Within DFT-PBE, cubic Au1 Cl6 Na2 Y1 (Fm-3m) (under an applied pressure of 6 GPa) is found to have a direction-averaged hole mass m_h (harmonic mean) of 0.643 m_e.
Au3Cd (Pm-3m) (at 12 GPa) was studied in SCAN, where its DOS near E_F (about ±0.2 eV) equals 0.289 states/eV per atom.
Within DFT-PBE, an ultrathin sheet of Mo1 Te4 W1 is found to have a VBM depth below vacuum of 4.79 eV.
SrBaF4 (P4/mmm) was studied in DFT-PBE, where its lowest zone-center optical phonon frequency (negative if imaginary) equals 102.2 cm^-1, its mean clamped-ion dielectric constant equals 2.276, its static refractive index n(0) averaged over directions equals 1.509 and its n_e − n_o equals 0.003.
Within DFT-PBE, tetragonal Au1 C2 In1 Mn6 (P4/mmm) is found to have a maximum local spin moment of 2.506 μ_B.
ZrWGa6 (C2/m) (-2% biaxial strain in the (010) plane) was studied in DFT-PBE, where its mean atomic volume equals 16.1 Å^3/atom.
Within DFT-PBE, trigonal Al2 As1 P1 (P3m1) (+3.6% shear deformation between [1-100] and [0001]) (remark: doubtful) is found to have an effective mass of electrons of 0.32 m_e.
Measurements on BAs (F-43m) find a shear modulus of 128 GPa (zincblende, single crystal, averaged), a Young's modulus of 388 GPa (cubic, single crystal), a C11 of 285 GPa (cubic, single crystal, 298 K), a C12 of 76 GPa (single crystal, 295 K, picosecond interferometry) and a C44 of 149 GPa (cubic, single crystal, 298 K). cubic BAs (F-43m) was studied in GFN1-xTB (tight binding), where its polycrystalline shear modulus in the Voigt-Reuss-Hill approximation equals 129.0 GPa, its Hill Young's modulus E_H equals 304.2 GPa, its elastic stiffness c11 equals 289.8 GPa, its elastic stiffness c12 equals 91.95 GPa and its elastic stiffness c44 equals 154.1 GPa.
Within DFT (r2SCAN), monoclinic Ge5 Si11 (Pm) (biaxially strained by +2% in the (010) plane) is found to have an E(ε) − E(0) of 10.75 meV/atom and an average in-plane stress (tensile positive) of 4.058 GPa.
MnP-type palladium monosilicide (Pnma) (biaxially strained by +1.6% in the (010) plane) was studied in DFT-PBE, where its DOS near E_F (about ±0.2 eV) equals 0.282 states/eV per atom.
Within DFT-PBEsol, rhombohedral Mo1 N5 Ti4 (R-3m) (uniaxially strained by +3% along [0001], zero transverse strain) is found to have an average distance from each atom to its closest neighbor of 2.121 Å, a minimum distance from N to its nearest neighbors of 2.101 Å and a longest N bond length in the first coordination shell of 2.189 Å.
rhombohedral Ca1 Ga2 O6 Pb1 (R-3) (under an applied pressure of 3 GPa) was studied in DFT-PBEsol, where its mean atomic volume equals 13.2 Å^3/atom.
Within DFT (LDA), monoclinic Al5 Zn2 (C2/m) is found to have a DOS near E_F (about ±0.2 eV) of 0.373 states/eV per atom.
Experimentally, GaAs0.5Sb0.5 (alloy, F-43m) has a band gap of 0.81 eV. CuAu-ordered Ga2AsSb (P-4m2) was studied in DFT (r2SCAN), where its theoretical minimum direct energy gap equals 0.259 eV.
cubic Ge1 O4 Ti1 (F-43m) was studied in MACE-MPA-0 (machine-learned potential), where its lowest zone-center optical phonon frequency (negative if imaginary) equals -73.66 cm^-1.
tetragonal Ta1 W2 (I4/mmm) was studied in WC, where its theoretical E_g equals 0.00 eV.
Within DFT-PBE, hexagonal Ag1 As1 Ca1 (P-62m) (biaxially strained by -1.6% in the (0001) plane) is found to have a theoretical E_g of 0.00 eV.
Within PBE0@PBE, an ultrathin sheet of Hf1 S2 Se2 Zr1 (both in-plane lattice constants changed by +0.75%) is found to have an electron affinity (EA) of 4.43 eV.
trigonal gadolinium oxyselenide (Gd2O2Se) (P-3m1) (uniaxial strain ∥ [0001]: +1.5%) was studied in DFT-PBEsol, where its net magnetization equals 2.80 μ_B/atom.
Within SevenNet-0 (machine-learned potential), orthorhombic As2 Ga3 In1 Sb2 (Cmm2) (biaxially strained by +1% in the (001) plane) is found to have an E(ε) − E(0) of 0.999 meV/atom and an average in-plane stress (tensile positive) of 0.567 GPa.
Within DFT-PBEsol, cubic Hf2 N4 Si1 (Fd-3m) is found to have a polycrystalline shear modulus in the Voigt-Reuss-Hill approximation of 147.2 GPa, a Hill Young's modulus E_H of 369.4 GPa, an elastic stiffness c11 of 444.4 GPa, an elastic stiffness c12 of 154.4 GPa, an elastic stiffness c44 of 148.7 GPa and a Poisson's ratio (Voigt–Reuss–Hill average) of 0.255.
As measured, unstrained WSe2 (layer-type, P63/mmc) has a band gap of 1.2 eV. 2H-tungsten diselenide ((0001) in-plane biaxial strain of +3.6%, no out-of-plane cell relaxation) was studied in r2SCAN+rVV10, where its theoretical E_g equals 0.72 eV.
monoclinic N2 O1 Ti1 Zr1 (Cc) (biaxially strained by -2% in the (001) plane) was studied in DFT (LDA), where its theoretical E_g equals 1.60 eV.
monoclinic Ir1 Si8 Ti4 W3 (Pm) was studied in DFT-PBE, where its DOS near E_F (about ±0.4 eV) equals 0.625 states/eV per atom.